DFT results

Y2HfTa2Ge4 in #14; r2SCAN meta-GGA; magnetic moment 0.00 μ_B/atom
Rb2GdScO4 in #58; an estimate of Ce³⁺'s light (r²SCAN+U ΔSCF and a learned potential's force constants); Ce(III) luminescence Stokes shift (est.) 0.30 eV; estimated bandwidth of each component of the Ce³⁺ emission doublet at 300 K 242 meV